Simulation summary

Sc3Zr2Co2 (C2/m, No. 12), at 12 GPa
functional: r2SCAN
unit-cell edge length a: 10.67 Å
unit-cell parameter b: 3.131 Å
lattice parameter c: 8.047 Å
density ρ: 5.937 g cm⁻³
⟨dNN⟩: 2.506 Å
minimum first-shell distance around Co: 2.469 Å

Zr3Ni4Sb2As2 (I-42m)
functional: r2SCAN
unit-cell edge length a: 5.997 Å
lattice parameter c: 11.48 Å
density ρ: 7.254 g cm⁻³
⟨dNN⟩: 2.526 Å

InGaSeTe (R3m, No. 160)
functional: rVV10
unit-cell edge length a: 4.141 Å
lattice parameter c: 50.28 Å
density ρ: 5.218 g cm⁻³
⟨dNN⟩: 2.684 Å

WMo2S2Se4 (Cm, No. 8), -2.4% biaxial strain in the (001) plane
functional: HSE06+D3
unit-cell edge length a: 15.56 Å
unit-cell parameter b: 3.148 Å
lattice parameter c: 7.524 Å
density ρ: 7.419 g cm⁻³
⟨dNN⟩: 2.441 Å
minimum first-shell distance around Se: 2.485 Å

Pt3Ni3VSi2 (I-4m2, No. 119), at 6 GPa
functional: r2SCAN
unit-cell edge length a: 3.722 Å
lattice parameter c: 18.10 Å
density ρ: 11.50 g cm⁻³
⟨dNN⟩: 2.367 Å
average V-site bond length (8 nearest neighbors): 2.464 Å

In4Sn4Bi3Sb (P-43m, No. 215)
functional: r2SCAN
unit-cell edge length a: 7.368 Å
density ρ: 6.985 g cm⁻³
⟨dNN⟩: 3.168 Å

W2Mo2SeTe7 (P3m1, No. 156), +2% uniaxial strain along [1-100]
functional: r²SCAN+rVV10
unit-cell edge length a: 3.565 Å
lattice parameter c: 28.05 Å
density ρ: 8.338 g cm⁻³
⟨dNN⟩: 2.696 Å
minimum first-shell distance around Se: 2.573 Å
first-shell Se bond distance (max.): 2.591 Å

SnAu2SbBi2 (Cm), at 2 GPa
functional: PBEsol
unit-cell edge length a: 8.049 Å
unit-cell parameter b: 4.700 Å
lattice parameter c: 8.805 Å
density ρ: 11.15 g cm⁻³
⟨dNN⟩: 2.854 Å
minimum first-shell distance around Sn: 2.812 Å

Y2CS (R-3m, No. 166)
functional: r2SCAN
unit-cell edge length a: 3.720 Å
lattice parameter c: 19.06 Å
density ρ: 4.838 g cm⁻³
⟨dNN⟩: 2.606 Å

MgZn7O8 (Cm, No. 8)
functional: r2SCAN
unit-cell edge length a: 10.42 Å
unit-cell parameter b: 6.489 Å
lattice parameter c: 7.661 Å
density ρ: 5.331 g cm⁻³
⟨dNN⟩: 1.970 Å
interaxial angle β in the conventional cell: 132.8 °

Ti5TaSb2 (P-4m2), +1% uniaxial strain along [001]
functional: r2SCAN
unit-cell edge length a: 5.189 Å
lattice parameter c: 5.299 Å
density ρ: 7.724 g cm⁻³
⟨dNN⟩: 2.667 Å
minimum first-shell distance around Ti: 2.565 Å
first-shell Ti bond distance (max.): 3.333 Å

C5H4N2O3S2 (P-1, No. 2)
functional: r²SCAN+D3(BJ)
unit-cell edge length a: 5.749 Å
unit-cell parameter b: 7.332 Å
lattice parameter c: 8.989 Å
density ρ: 1.965 g cm⁻³
⟨dNN⟩: 1.232 Å
lab value: a = 5.833, b = 7.459, c = 9.197 Å (293 K, X-ray diffraction, on the paper's own axes)

Co3Pd2Ni3 (P3m1, No. 156)
functional: PBEsol
unit-cell edge length a: 2.567 Å
lattice parameter c: 16.34 Å
density ρ: 10.07 g cm⁻³
⟨dNN⟩: 2.454 Å

CaPb2Te3 (Immm, No. 71), -0.5% uniaxial strain along [010]
functional: r2SCAN
unit-cell edge length a: 4.592 Å
unit-cell parameter b: 6.460 Å
lattice parameter c: 13.82 Å
density ρ: 6.782 g cm⁻³
⟨dNN⟩: 3.223 Å
minimum first-shell distance around Ca: 3.215 Å

Ag2CuAlSe4 (I-4, No. 82), +2.4% uniaxial strain along [001]
functional: r2SCAN
unit-cell edge length a: 5.769 Å
lattice parameter c: 11.45 Å
density ρ: 5.423 g cm⁻³
⟨dNN⟩: 2.441 Å
minimum first-shell distance around Ag: 2.597 Å
first-shell Ag bond distance (max.): 2.604 Å

PdNi5 (C2/m, No. 12), spins ferromagnetic
functional: PBEsol
unit-cell edge length a: 10.77 Å
unit-cell parameter b: 2.537 Å
lattice parameter c: 5.038 Å
density ρ: 9.914 g cm⁻³
⟨dNN⟩: 2.452 Å
interaxial angle β in the conventional cell: 103.4 °

Fe5Sn2Si (Cmmm, No. 65), -1.5% uniaxial strain along [010]
functional: PBEsol
remark: not the ground state
unit-cell edge length a: 5.804 Å
unit-cell parameter b: 11.86 Å
lattice parameter c: 5.806 Å
density ρ: 9.050 g cm⁻³
⟨dNN⟩: 2.472 Å
minimum first-shell distance around Sn: 2.621 Å

CoAg3C6N6 (P-31m, No. 162)
functional: r2SCAN
remark: doubtful: two programs disagree under PBEsol
unit-cell edge length a: 6.591 Å
lattice parameter c: 7.453 Å
lab value: a = 6.757, c = 7.373 Å (16 K, x-ray powder diffraction)

Ru3Ir4Co (Amm2, No. 38)
functional: r2SCAN
unit-cell edge length a: 3.784 Å
unit-cell parameter b: 7.578 Å
lattice parameter c: 7.561 Å
density ρ: 17.33 g cm⁻³
⟨dNN⟩: 2.635 Å
minimum first-shell distance around Co: 2.640 Å

36H-SiC (P3m1, No. 156), -2.25% biaxial strain in the (0001) plane
functional: HSE06
unit-cell edge length a: 3.004 Å
lattice parameter c: 90.90 Å
density ρ: 3.373 g cm⁻³
⟨dNN⟩: 1.850 Å
minimum first-shell distance around Si: 1.849 Å
first-shell Si bond distance (max.): 1.885 Å
lab value: unstrained SiC (P3m1): a = 3.078, c = 90.65 Å (diffraction); unstrained SiC (moissanite (hexagonal), P63mc): density 3.2 g/cm³

LaY4ScO9 (Cm, No. 8)
functional: PBEsol
unit-cell edge length a: 13.74 Å
unit-cell parameter b: 3.479 Å
lattice parameter c: 8.555 Å
density ρ: 5.609 g cm⁻³
⟨dNN⟩: 2.206 Å
interaxial angle β in the conventional cell: 98.34 °

ErTiSi (P4/nmm, No. 129), +2.4% biaxial strain in the (110) plane
functional: PBEsol
unit-cell edge length a: 4.009 Å
lattice parameter c: 7.708 Å
density ρ: 6.524 g cm⁻³
⟨dNN⟩: 2.753 Å
minimum first-shell distance around Si: 2.677 Å
first-shell Si bond distance (max.): 3.332 Å
lab value: unstrained ErTiSi (P4/nmm): a = 4.003 Å (powder X-ray diffraction)

TaS2H (R3m, No. 160)
functional: r²SCAN+D3(BJ)
unit-cell edge length a: 3.322 Å
lattice parameter c: 18.86 Å
density ρ: 6.801 g cm⁻³
⟨dNN⟩: 2.215 Å

CuTi4Al5 (P4/mmm, No. 123)
functional: r2SCAN
unit-cell edge length a: 2.831 Å
lattice parameter c: 19.24 Å
density ρ: 4.197 g cm⁻³
⟨dNN⟩: 2.745 Å
minimum first-shell distance around Al: 2.566 Å
first-shell Al bond distance (max.): 2.850 Å